Computed values

- GaIn₂YN₄ [P4̄2m], on the lattice of YScIn2N4: r2SCAN (remark: doubtful: two programs disagree under PBEsol) mean electronic relative permittivity 7.175, long-wavelength refractive index (mean over directions) 2.679
- Au4Si [I-42m]: optB88-vdW volume 19 Å³/atom
- Sn₂Hg₂MgSe₅ [R3m]: r2SCAN calculated band gap 0.0 eV
- Zr6N [P-31m]: PBEsol volume 20 Å³/atom
- TiV [P21/m]: PBEsol volume 15 Å³/atom
- SnIrScMg [F4̄3m]: PBEsol hole mass (harmonic mean over directions) 0.445 m_e, shear modulus (Hill average) 38.81 GPa, Young's modulus (Hill average) 105.8 GPa, elastic constant C11 140.1 GPa, elastic constant C12 122.8 GPa
- PbMg₂GeN₄ [Pmn2₁]: HSE06 calculated smallest direct gap 1.825 eV
- α-Ti [P6₃/mmc], -0.8% uniaxial strain along [1-100]: MACE-MPA-0 (machine-learned potential) volume 17 Å³/atom; vs experiment: unstrained Ti (P63/mmc): volume 17.66 Å³/atom (diffraction)